Calculated properties

When GeSb2SnTe5 (space group P1) (P1 ordering, 44% unlike pairs) is calculated with GGA-PBE (remark: doubtful: it includes the strain energy of another functional's geometry), the formation energy is -0.1 eV/atom.

When wurtzite AlSb (space group P63mc) is calculated with GGA-PBEsol (remark: doubtful), the mean electronic relative permittivity is 11.68. In experiments on AlSb (F-43m), the electronic permittivity is 10.2 (optical dielectric constant).

We ran PET-OMat-S (machine-learned potential) on N4V3Zr (space group Cmmm) (remark: not the ground state; without LO-TO splitting) and found that its highest zone-center phonon is 634 cm-1.

When osbornite (titanium nitride) (ε_[110] = +1.5%, uniaxial) is calculated with GGA-PBEsol, the volume is 9 Å³/atom. As measured, unstrained TiN (Fm-3m) has a volume of 9.51 Å³/atom (diffraction).

We ran GGA-PBE on C5Hf4Zr (space group I4/mmm) and found that its volume is 13 Å³/atom.

We ran GGA-PBEsol on MoN3Ta2 (space group P-6m2) and found that its density of states within about 0.2 eV of the Fermi level is 0.385 states/eV per atom, its shear modulus (Hill average) is 206.1 GPa, its Young's modulus (Hill average) is 520.3 GPa, its elastic constant C11 is 643.3 GPa, its elastic constant C12 is 184.9 GPa and its elastic constant C13 is 220.3 GPa.

We ran LDA on Mg2PtSi (space group P6_3/mmc) and found that its density of states within about 0.2 eV of the Fermi level is 0.225 states/eV per atom.

When Ag3In2Sn2 (space group C2/m) is calculated with PBE+SOC, the volume is 23 Å³/atom.

When TiSn2S4Se2 (space group P-3m1) is calculated with GW (G₀W₀@PBE) (remark: doubtful: the step to a band edge, which was taken from another method's bands, may not hold here), the calculated band gap is 1.3 eV.

When CeMg2Si2-type As2BaPd2 is calculated with GGA-PBE, the density of states within about 0.2 eV of the Fermi level is 0.386 states/eV per atom.

When Mg4S2SeTe (space group P3m1) is calculated with LDA (remark: doubtful; without LO-TO splitting), the highest zone-center phonon is 388 cm-1.

We ran GGA-PBE on AgCu2In (space group P3m1) and found that its volume is 16 Å³/atom.

We ran GGA-PBE on AsO10SbTa2 (space group Pm) (pressurized to 10 GPa) and found that its volume is 13 Å³/atom.

When fcc palladium (pressurized to 2.5 GPa) is calculated with PET-MAD-S 1.6 (machine-learned potential), the volume is 15 Å³/atom. In experiments on Pd (Fm-3m) at ambient pressure, the volume is 14.71 Å³/atom (diffraction).

When SnPS3 (space group C2/m) is calculated with rev-vdW-DF2, the formation energy is -0.4 eV/atom.

We ran PET-OMAD-S (machine-learned potential) on GeMg2S4Zn (space group P4mm) and found that its volume is 17 Å³/atom.

When CsCl-type MnV (+5.4% shear, axes [001] and [110]) is calculated with SevenNet-0 (machine-learned potential), the energy relative to the unstrained cell is -1.041 meV/atom and the shear stress is -0.517 GPa.

We ran PET-OMat-S (machine-learned potential) on GeSi7 (space group R3) (biaxially strained by -3% in the (0001) plane) and found that its volume is 18 Å³/atom.

When AgAuBr2 (space group R3m) is calculated with GGA-PBEsol, the formation energy is -0.1 eV/atom.

We ran PET-OMAD-S (machine-learned potential) on AlAsGaSb (space group R3m) and found that its volume is 26 Å³/atom.

When Al3GaMgO8Zn (space group R3m) (biaxially strained by -1.6% in the (0001) plane) is calculated with GGA-PBE, the calculated smallest direct gap is 4.052 eV.

We ran LDA on HgLaTe2 (space group R-3m) (remark: without LO-TO splitting) and found that its highest zone-center phonon is 138 cm-1.

When PdFeTe2Se2 (space group P2/m) is calculated with PET-OMat-S (machine-learned potential) (remark: doubtful: it relaxed to a cell whose proportions differ from the given one's by over 8%), the shear modulus (Hill average) is 13.47 GPa and the Young's modulus (Hill average) is 35.73 GPa.

We ran r²SCAN on CaSb2Zn2 (space group P-3m1) (pressurized to 1 GPa) and found that its change in volume is -1.897 %.

We ran GGA-PBEsol on an isolated sheet of Ga3Hg3SSe2Te3 (remark: doubtful) and found that its density of states within about 0.2 eV of the Fermi level is 0.223 states/eV per atom.

When CrN3NbTi (space group P-3m1) is calculated with GGA-PBEsol, the magnetic moment is 0.3 μB/atom.

When iron vanadate (FeVO4) (space group Cmmm) is calculated with MACE-MPA-0 (machine-learned potential) (remark: not the ground state; without LO-TO splitting), the highest zone-center phonon is 682 cm-1.

When GeO3Ti (space group P4mm) is calculated with GW (G₀W₀@PBEsol), the calculated band gap is 2.8 eV.

When C4CrTb (space group Pbam) is calculated with GGA-PBE, the formation energy is 0.5 eV/atom.

When iron monoboride (FeB) (space group Pnma) (ε_[010] = -2.4%, uniaxial) is calculated with GGA-PBEsol, the longest distance from B to its first shell of neighbours is 1.772 Å and the mean transverse strain is 0.958 %.

We ran PET-OMAD-S+D3(BJ) (machine-learned potential) on Au2Cl3Cs2I3 (space group Fmm2) (ε_[001] = -2.4%, uniaxial) and found that its volume is 32 Å³/atom.

When ferroelectric lithium niobate (space group R3c) is calculated with MACE-MPA-0 (machine-learned potential), the volume is 11 Å³/atom. In experiments on it, the volume is 10.62 Å³/atom (300 K, diffraction).